First-principles data

TiSb2Rh9 (P-3m1) by r²SCAN → volume 14.7 Å³/atom
NbVAu2Al2 (C2/m) by r²SCAN → volume 16.2 Å³/atom
ZrCoNiZn (F-43m), under uniaxial strain of +1% in the [111] direction by MS-B86bl → volume 13.7 Å³/atom
Sn9Si (R3m) by DFT-LDA → volume 32.7 Å³/atom
Cd2Mg2STe3 (P3m1) by LDA+U → volume 30.0 Å³/atom
Sn3Cd2HgTe6 (P3m1) by HSE → volume 40.3 Å³/atom
Bi3ScSe3Te3 (R3m) by PET-MAD-S 1.6+D3(BJ) (machine-learned potential) → volume 30.5 Å³/atom
Ba2OTe (P4/nmm) by GGA-PBEsol → volume 30.9 Å³/atom [experiment: volume 31.49 Å³/atom (200 K, diffraction)]